TaNbSe2S2I4, two-dimensional structure, uniaxially strained in-plane by +3%, normal to a shortest lattice vector, remaining dimensions unchanged / DFT (PBEsol) / energy relative to the unstrained structure 4.603 meV atom⁻¹ / σ2D (uniaxial, tensile positive) 1.252 N/m
sodium yttrium fluoride (NaYF4) (R-3m, no. 166), uniaxial ε_[0001] = +1.5%, ε⊥ = 0 / PET-MAD-S 1.6 (machine-learned potential) (remark: without LO-TO splitting) / maximum zone-center phonon frequency (no LO-TO splitting) 448 1/cm
Zn2CdGa2GeO8 (Cm), -1% uniaxial strain along [010] / DFT (PBE) / atomic volume 12 Å3/atom
strontium aluminum niobate (Sr2AlNbO6) (P4/mmm, no. 123) / MACE-MPA-0 (machine-learned potential) / lowest optical phonon frequency at Γ (imaginary shown as negative) 55.88 1/cm
ordered Sn0.4Si0.6C (R3m, no. 160), biaxial ε∥ = +1%, (10-10) plane / DFT (PBEsol) / c-axis length 40.79 Å / crystallographic density Dx 4.994 g/cm3 / average nearest-neighbor distance 1.937 Å / min. Si–1NN distance 1.859 Å / largest Si–ligand distance in the first coordination shell 1.997 Å / out-of-plane strain ε⊥ for the (10-10) orientation -0.451 %
Zn6SeTe5 (Cm) / PBE+D3 / me* 0.10 m0
RuNiAl2 (P4/mmm, no. 123), biaxial ε∥ = -1.6%, (001) plane / LAK / atomic volume 13 Å3/atom
Lu3InN4 (C2/c, no. 15) / DFT (PBE) (remark: doubtful: it includes the strain energy of another functional's geometry) / formation energy -1.3 eV atom⁻¹
VTaSe4 (P-6m2), -3% biaxial strain in the (0001) plane / DFT (PBE) / calculated VBM–CBM gap 0.0 eV
Cu2CdTiS4 (I-42m, no. 121) / PET-MAD-S 1.6 (machine-learned potential) (remark: without LO-TO splitting) / maximum zone-center phonon frequency (no LO-TO splitting) 398 1/cm
rhombohedral lanthanum aluminate (R-3c, no. 167), biaxial ε∥ = -0.8%, (0001) plane / DFT (PBE) / atomic volume 11 Å3/atom [experiment: unstrained LaAlO3 (R-3c): volume = 11.05 Å³/atom (diffraction)]
ordered Rb0.5Li0.5Au (P4/mmm, no. 123) / BLYP / mean density of states in a window of roughly ±0.2 eV centred on EF 0.163 states/eV per atom
Ca2HfPbO6 (P4/mmm, no. 123) / MACE-MPA-0 (machine-learned potential) / atomic volume 14 Å3/atom
niobium digermanide (NbGe2) (I4/mmm, no. 139) / SevenNet-l3i5 (machine-learned potential) / lowest optical phonon frequency at Γ (imaginary shown as negative) 130.9 1/cm
Na3BN2 (P2_1/c, no. 14), biaxial ε∥ = +1.6%, (100) plane / AM05 / me* 0.46 m0
ordered Zr0.5Ti0.5Se2 (P-4m2, no. 115) / DFT (PBE) (remark: doubtful) / mean density of states in a window of roughly ±0.2 eV centred on EF 0.112 states/eV per atom
La2GaAlO6 (P4/mmm, no. 123), at p = 5 GPa / PET-MAD-S 1.6 (machine-learned potential) / atomic volume 11 Å3/atom
rock-salt tin telluride / r2SCAN meta-GGA / Voigt–Reuss–Hill shear modulus 29.95 GPa / Hill Young's modulus EH 73.16 GPa / elastic stiffness c11 125.5 GPa / elastic stiffness c12 2.88 GPa / elastic stiffness c44 17.71 GPa / Poisson's ratio (Voigt–Reuss–Hill average) 0.221 [experiment: shear modulus = 20.8 GPa (isotropic average of measured elastic constants), Young's modulus = 51.2 GPa (ultrasonic pulse echo), C11 = 109.3 GPa (298 K), C12 = 2.1 GPa (298 K), C44 = 11.72 GPa (298 K), Poisson's ratio = 0.267 (isotropic average of measured elastic constants)]
Mg2TiGeO6 (R3, no. 146), +1% (0001) biaxial strain, out-of-plane dimension fixed / DFT (PBE) / me* 1.32 m0
Hg3Cd3SeTe5 (P3m1, no. 156) / HSE06 hybrid DFT / calculated minimum direct energy gap 0.486 eV
Sn3S4Se2 (Cm, no. 8), biaxial ε∥ = -1.5%, (001) plane / HSE06@PBE / calculated VBM–CBM gap 1.5 eV
TaNiH (Cm, no. 8), lattice parameters set to TaVH values / PW91 / mean density of states in a window of roughly ±0.2 eV centred on EF 0.660 states/eV per atom / average Fermi velocity 3.337 10⁵ m/s
SiC3 (Pmm2, no. 25), at p = 2 GPa / PBE+D3(BJ) / atomic volume 11 Å3/atom
Ag2CrO4 (Cmcm), on the lattice of Na2CrO4 / r2SCAN meta-GGA / calculated VBM–CBM gap 1.1 eV [experiment: unstrained Ag2CrO4 (Pnma): band gap = 1.8 eV]